First-principles data

Calculations on V6PtSi in Pm-3 (-1.5% biaxial strain in the (001) plane) with PET-OMat-S (machine-learned potential) yield a lowest optical phonon at the zone centre (negative if imaginary) of 131.5 cm⁻¹.
With revPBE, we obtain for manganese cobalt boride (MnCoB) in Fmmm, no. 69 a net magnetic moment of 0.79 μB/atom.
Calculations on lead ruthenium oxide (PbRuO₃) in Pm3̄m, no. 221 with PBE yield a net magnetic moment of 0.30 μB/atom.
Calculations on KBr in Pm-3m with PBEsol yield a density of 3.254 g/cm³ and a lattice constant a of 3.931 Å. In the lab, KBr (NaCl type, Fm-3m) shows a density of 2.75 g/cm³ (293 K, X-ray).
Calculations on LaB₂C₂ in P4/mbm, no. 127 (+1% (001) biaxial strain) with PBE yield a volume of 11.8 Å³/atom. Experimentally, unstrained LaB2C2 (P4/mbm) has a volume of 11.55 Å³/atom (diffraction).
With r²SCAN, we obtain for Cd₂Ta₃ intermetallic in P4/mbm, no. 127 a density of states within about 0.2 eV of the Fermi level of 0.686 states/eV per atom.
Calculations on ordered Hg₀.₅Zn₀.₅Se₀.₅Te₀.₅ in R3m, no. 160 with LDA yield a calculated band gap of 0.00 eV.
With PBE+D3, we obtain for InAl3O6 in R32 (+1% biaxial strain in the (0001) plane) a calculated band gap of 3.60 eV.
Calculations on ordered WReS₃.₅Se₀.₅ in Pm, no. 6 with PBE+D3(BJ) yield a volume of 17.4 Å³/atom.
With LDA, we obtain for VSn₃S₇Se in P3m1, no. 156 (+2% (0001) biaxial strain) a net magnetic moment of 0.09 μB/atom.
With PET-OMAD-S+D3(BJ) (machine-learned potential), we obtain for TiAsCl in P3m1, no. 156 (under biaxial strain of +1% in the (0001) plane, other dimensions fixed) an energy relative to the unstrained cell of 0.803 meV/atom and a mean in-plane stress, positive in tension of 0.716 GPa.
Calculations on Hf2S3Te in P3m1 (on the lattice of Mo2S3Te) with PBEsol yield a density of states within about 0.2 eV of the Fermi level of 0.657 states/eV per atom.